First-principles data

1. wurtzite aluminum nitride: PBEsol C33 356.5 GPa, C44 111.7 GPa, Poisson's ratio (Voigt–Reuss–Hill average) 0.253, Vickers hardness (empirical model) 18.09 GPa, polycrystalline P-wave velocity 10.55 km/s, S-wave velocity of the polycrystalline material 6.068 km/s; vs observed: C33 395 GPa (hexagonal, single crystal, 298 K), C44 125 GPa, Poisson's ratio 0.25 (ceramic, 298 K), Vickers hardness 1225 kgf/mm², or 12.01 GPa (approximate value), longitudinal speed of sound 11 km/s, transverse speed of sound 6360 m/s
2. ordered Mg$_{0.25}$Cd$_{0.75}$Te [P3m1]: PBE C33 60.41 GPa, C44 10.72 GPa
3. InAl2N3 [P3m1], on the lattice of GaAl2N3: PBEsol C33 491.9 GPa, C44 51.70 GPa, Poisson's ratio (Voigt–Reuss–Hill average) 0.375, polycrystalline P-wave velocity 8.224 km/s, S-wave velocity of the polycrystalline material 3.678 km/s, Debye temperature from elastic constants 559.2 K
4. PbSiC$_{2}$ [R3m], using the SnSiC$_{2}$ cell parameters: PBE C33 402.5 GPa, C44 75.73 GPa
5. t-tellurium: PBE C33 62.82 GPa, C44 28.76 GPa, Poisson's ratio (Voigt–Reuss–Hill average) 0.213, polycrystalline P-wave velocity 2.563 km/s, S-wave velocity of the polycrystalline material 1.548 km/s, Debye temperature from elastic constants 155.6 K; vs observed: C33 71.7 GPa (single crystal), C44 32.7 GPa (trigonal, single crystal, 298 K), Poisson's ratio 0.33 (hexagonal), longitudinal speed of sound 2610 m/s (hexagonal, 293 K), transverse speed of sound 1.41 km/s (polycrystal, 98% dense, ultrasonic pulse-echo), Debye temperature 153 K (low-temperature value)
6. PbSi$_{2}$N$_{4}$ [I$\bar{4}$2d]: PBE C33 180.7 GPa, C44 120.3 GPa, Poisson's ratio (Voigt–Reuss–Hill average) 0.294, polycrystalline P-wave velocity 6.637 km/s, S-wave velocity of the polycrystalline material 3.582 km/s, Debye temperature from elastic constants 519.1 K
7. ordered Ge$_{0.25}$Si$_{0.75}$ [P$\bar{4}$m2]: PBEsol C33 145.8 GPa, C44 71.59 GPa, Poisson's ratio (Voigt–Reuss–Hill average) 0.224, Vickers hardness (empirical model) 8.957 GPa, polycrystalline P-wave velocity 7.266 km/s, S-wave velocity of the polycrystalline material 4.336 km/s
8. 2H-indium arsenide: r2SCAN C33 116.9 GPa, C44 23.38 GPa, Poisson's ratio (Voigt–Reuss–Hill average) 0.289, Vickers hardness (empirical model) 4.329 GPa, polycrystalline P-wave velocity 4.173 km/s, S-wave velocity of the polycrystalline material 2.271 km/s; vs observed: InAs (F-43m): Poisson's ratio 0.282 (isotropic average of measured elastic constants), longitudinal speed of sound 4.2 km/s, transverse speed of sound 2.35 km/s; InAs (sphalerite, F-43m): microindentation hardness 330 kgf/mm²
9. ordered ZnS$_{0.5}$Se$_{0.5}$ [P3m1]: vdW-DF-C09 C33 140.9 GPa, C44 24.20 GPa
10. ordered Hg$_{0.5}$Zn$_{0.5}$Se [P3m1]: r2SCAN C33 107.9 GPa, C44 16.80 GPa, Poisson's ratio (Voigt–Reuss–Hill average) 0.344, polycrystalline P-wave velocity 3.449 km/s, S-wave velocity of the polycrystalline material 1.683 km/s, Debye temperature from elastic constants 190.0 K
11. NbW2MoS8 [P-6m2]: GFN1-xTB (tight binding) C33 88.18 GPa, C44 7.15 GPa
12. ScInN2 [P3m1]: LDA C33 159.9 GPa, C44 50.07 GPa, Poisson's ratio (Voigt–Reuss–Hill average) 0.355, polycrystalline P-wave velocity 6.247 km/s, S-wave velocity of the polycrystalline material 2.964 km/s, Debye temperature from elastic constants 408.0 K